Simulation summary

Q: What does MACE-MPA-0 (machine-learned potential) give for V2Ni3 (I4/mmm)?
A: The lowest zone-centre optic mode frequency (negative when imaginary) is 106.2 cm^-1.

Task: estimate the LDA result for Mo3WS4Se2Te2 (P3m1) (P3m1 order with 8% unlike pairs) (remark: doubtful: it includes the strain energy of another functional's geometry).
Answer: formation enthalpy -0.79 eV per atom

Task: estimate the PBEsol result for Lu3NiAl3Ge2 (P-62m).
Answer: mass density 8.397 g/cc, mean nearest-neighbour (NN) spacing 2.640 Å, unit-cell parameter a 6.757 Å, cell parameter along the c axis 4.050 Å and ⟨d⟩ from the Lu site to its 11 NNs 3.013 Å

Q: What does r2SCAN give for CuUSb (P63/mmc) (remark: doubtful: this method may have relaxed the cell to another structure than the given one)?
A: The lowest zone-centre optic mode frequency (negative when imaginary) is 89.34 cm^-1.

Task: estimate the OFR2 result for SnRb2Se2O8 (R-3m).
Answer: hole eff. mass (directional harmonic avg.) 2.459 m_e

Q: What does rev-vdW-DF2 give for HI (Pnma)?
A: The formation enthalpy is -0.17 eV per atom.

Task: estimate the GAM result for AlInTe2 (Cm) (remark: doubtful: it relaxed to a cell whose proportions differ from the given one's by over 8%).
Answer: volume per atom 39.2 Å^3/atom

Task: estimate the HISS result for In3P2Sb (I4/mmm) (at 1 GPa).
Answer: density of electronic states g(E) within roughly 0.2 eV on either side of the Fermi level 0.361 states/eV per atom

Task: estimate the r2SCAN result for AlCdPt6 (P4/mmm).
Answer: formation enthalpy -0.47 eV per atom

Task: estimate the PBEsol result for α-Si3N4 (+5.4% shear strain between [0001] and [11-20]).
Answer: average electron effective mass 0.66 m_e
Measurements on Si3N4 (amorphous) find an electron mass of 0.5 m_e (film, approximate value).

Task: estimate the r2SCAN result for NbW2S6 (P-6m2) (remark: doubtful: it includes the strain energy of another functional's geometry).
Answer: formation enthalpy -1.00 eV per atom

Q: What does optPBE-vdW give for Sc2Si3 (Immm) (on the lattice of Sc2Ge3)?
A: The density of electronic states g(E) within roughly 0.2 eV on either side of the Fermi level is 0.444 states/eV per atom.

Q: What does HSE06+D3(BJ) give for P2AsSe2 (C2/m)?
A: The theoretical bandgap is 0.54 eV.

Q: What does PBEsol give for Pd3Tl2SeS (R3m)?
A: The volume per atom is 19.8 Å^3/atom.

Q: What does LDA give for Sc4SiSe2S (Fmmm)?
A: The density of electronic states g(E) within roughly 0.4 eV on either side of the Fermi level is 0.401 states/eV per atom.

Q: What does mBJ give for TaYbO4 (I41/amd) (remark: 4f levels left out)?
A: The hole eff. mass (directional harmonic avg.) is 1.843 m_e.

Task: estimate the HSE06 result for Ni3CoCa2P4 (P-4m2).
Answer: magnetic moment per atom 0.29 Bohr magnetons per atom

Task: estimate the HSE06 result for NbAg3Se2Te2 (Fmm2).
Answer: average electron effective mass 0.67 m_e

Q: What does PET-OMat-S (machine-learned potential) give for SnNi6Cr (P4/mmm)?
A: The volume per atom is 12.0 Å^3/atom.

Q: What does HSEsol give for ZrVS2Se2 (P-6m2)?
A: The magnetic moment per atom is 0.18 Bohr magnetons per atom.

Q: What does HSEsol give for Zn2AuAgY4 (Pmm2)?
A: The theoretical bandgap is 0.00 eV.

Q: What does r2SCAN give for Ni2La3S6 (I4/mmm)?
A: The unit-cell parameter a is 4.638 Å, the cell parameter along the c axis is 22.45 Å, the mass density is 4.994 g/cc, the mean nearest-neighbour (NN) spacing is 2.567 Å, the distance from nickel to the closest atom in its first coordination shell is 2.347 Å and the maximum distance from Ni to its first-shell neighbors is 2.347 Å.

Q: What does mBEEF give for AcLi2NaP2 (P-3m1)?
A: The volume per atom is 19.8 Å^3/atom.

Task: estimate the PBEsol result for Ti2CoIrGe2 (Pmc21).
Answer: compression modulus 194 GPa

Q: What does r2SCAN give for CdIn2O4 (P-42m)?
A: The volume per atom is 17.6 Å^3/atom.
In the lab, CdIn2O4 (Fd-3m) shows a volume of 13.75 Å³/atom (diffraction).

Q: What does rigid-ion Morse (force field) give for Zn2MgO3 (P-3m1) (-0.8% biaxial strain in the (0001) plane)?
A: The volume per atom is 9.1 Å^3/atom.

Task: estimate the PET-OMat-S (machine-learned potential) result for Sn2MnZr6 (P-62m).
Answer: compression modulus 103 GPa

Q: What does MACE-MPA-0 (machine-learned potential) give for CoAg (P21/m) (remark: doubtful)?
A: The lowest zone-centre optic mode frequency (negative when imaginary) is 44.80 cm^-1.

Task: estimate the LDA result for L12 SnPd3 (-1% biaxial strain in the (001) plane).
Answer: elastic strain energy 2.245 meV/atom and mean in-plane stress σ_∥ (positive = tensile) -2.307 GPa

Q: What does Stillinger-Weber (force field) give for Cd3Hg2Te5 (R3m) (+2% biaxial strain in the (11-20) plane)?
A: The volume per atom is 34.6 Å^3/atom.

Q: What does LAK give for Li6PS5Cl (F-43m)?
A: The formation enthalpy is -1.30 eV per atom.

Q: What does HSE06 give for AgK2Rb3Sb2 (R-3m)?
A: The volume per atom is 40.0 Å^3/atom.